Simulation summary

[GGA-PBE] CuNi3 in Pm-3m (remark: doubtful): density of electronic states g(E) within roughly 0.2 eV on either side of the Fermi level = 1.116 states/eV per atom, spin polarisation near the Fermi level = -56.99 %
[MACE-MPA-0 (machine-learned potential)] Mn3CdZn2 in Cmmm: cell volume per atom = 15 Å3/atom
[PBE+D3(BJ)] Hf2SnPtS8 in P2/m: B_0 = 41 GPa
[MACE-MPA-0 (machine-learned potential)] Ti2MoNiSi4 in Pm (remark: without LO-TO splitting): ω_max(Γ) = 413 cm-1
[MACE-MPA-0 (machine-learned potential)] AlB2 in P6/mmm (remark: without LO-TO splitting): ω_max(Γ) = 638 cm-1; vs lab value: highest zone-centre phonon = 980 cm⁻¹ (hexagonal AlB2-type, Raman scattering)
[revTPSS] TiCoNiSi3 in R3m: density of electronic states g(E) within roughly 0.2 eV on either side of the Fermi level = 0.467 states/eV per atom
[PW91] L12 AuCu3 in Pm-3m (remark: doubtful): average electron speed at the Fermi level = 8.691 10⁵ m/s
[GGA-PBE] CdZn5O6 in Cm, -1% uniaxial strain along [100]: cell volume per atom = 13 Å3/atom